First-principles data

* rhombohedral LiCuHBr (R3m, rhombohedral): GLLB-SC theoretical lowest direct bandgap 4.573 eV
* 2H-SnS2 (P-3m1), sheet, 2 layers: LDA (VWN) theoretical lowest direct bandgap 1.549 eV [lab value: bulk SnS2 (P-3m1): smallest direct gap 2.88 eV (optical measurement)]
* monoclinic BiSbSe3 (Cc, monoclinic), (010) surface plane, 14.9 Å thin film: DFT-PBEsol theoretical lowest direct bandgap 0.730 eV
* beta-Ge3N4 (P63/m): hybrid DFT (HSE06) theoretical lowest direct bandgap 3.515 eV
* trigonal SiSSe (P3m1, trigonal): PBE+D3(BJ) theoretical lowest direct bandgap 1.452 eV
* LiF (Fm-3m), (110) surface, 21.3 Å film: HSE06@PBE theoretical lowest direct bandgap 8.062 eV [lab value: bulk LiF (Fm-3m): band gap 14.2 eV]
* orthorhombic Cd3SSe2 (Immm, orthorhombic): hybrid DFT (HSE06) theoretical lowest direct bandgap 0.447 eV
* cubic cesium potassium sulfide CsKS (F-43m, cubic): DFT (r2SCAN) theoretical lowest direct bandgap 3.034 eV